| formula | space group | case | functional | remark | computed band gap [eV] | experimental value |
|---|---|---|---|---|---|---|
| magnesium silicon nitride | R3m | - | PBEsol | - | 1.5 | MgSiN2 (wurtzite-type superstructure, orthorhombic, Pna21): band gap = 5.6 eV (powder, X-ray absorption and emission spectroscopy) |
| ordered GaTe₀.₂₅Se₀.₅S₀.₂₅ | P3m1 | - | PBE+D3(BJ) | - | 0.4 | - |
| Al₂InGa₃N₃As₃ | P31m | in the Al₂InGa₃N₃P₃ lattice | PBEsol | - | 0.0 | - |
| TiTa₅Al₂C₄ | P3m1 | under uniaxial strain of -2.4% in the [112̄0] direction, other dimensions fixed | PBEsol | - | 0.0 | - |
| MnFePt₆ | P4/mmm | -1.6% (100) biaxial strain | PBEsol | - | 0.0 | - |
| lanthanum yttrium oxide | C2/m | - | PBEsol | - | 3.9 | - |
| titanium orthosilicate | P2 | +3% biaxial strain parallel to (100), zero out-of-plane strain | B3LYP | - | 5.8 | - |
| MgZn₂SeTe₂ | Cm | - | HSE06@PBE | - | 1.8 | - |
| MgGeN2 | P3m1 | - | PBE0 | - | 2.1 | MgGeN2 (Pna21): band gap = 4.28 eV (film, optical transmittance) |
| rammelsbergite (nickel diarsenide) | - | under uniaxial strain of +3.6% in the [010] direction, other dimensions fixed | PBEsol | - | 0.0 | unstrained NiAs2 (β, rammelsbergite, marcasite type, Pnnm): band gap = 0.05 eV (ceramic, thermal gap, approximate, from data at 400-500 K, resistivity vs temperature) |
| matlockite PbFCl | - | - | PBEsol | - | 3.3 | band gap = 5.2 eV (single crystal, reflection spectroscopy) |
| ordered Cd₀.₇₅Hg₀.₂₅S | P3m1 | +2% strain applied along the [112̄0] axis | PBEsol | - | 0.5 | - |
| CdHgO2 | P4/mmm | - | rSCAN | - | 0.0 | - |
| ordered MoS₁.₇₅Se₀.₂₅ | Pm | - | PBE+D3(BJ) | - | 0.7 | - |
| Cd4Mn2Se3Te3 | Pm | - | PBE | doubtful: the gap is so narrow that the bands may be crossed or inverted | 0.1 | - |
| Ca₂NI | R3̄m | - | LDA | - | 2.1 | - |
| W2S3Se | P3m1 | - | LDA | - | 0.8 | - |
| beta-silicon nitride | P6₃/m | -0.75% (0001) biaxial strain | PBE | - | 4.1 | unstrained Si3N4 (amorphous): band gap = 5.0 eV (stoichiometric) |
| ZrTiSi4 | F222 | - | r2SCAN | - | 0.0 | - |
| Ga₃Al₃As₅Sb | P3m1 | - | HSE06 | - | 0.6 | - |
| RuPd₂Ni₃Si₃ | Amm2 | +3% biaxial strain parallel to (001), zero out-of-plane strain | PBE | - | 0.0 | - |
| In₂Ga₅P₇ | R3m | +0.75% (0001) biaxial strain | LDA | - | 0.5 | - |
| CrCoAs | P4/nmm | +3% biaxial strain in the (001) plane | PBEsol | - | 0.0 | - |
| Cr₃GaO | Pm3̄m | at 10 GPa | PBE | - | 0.0 | - |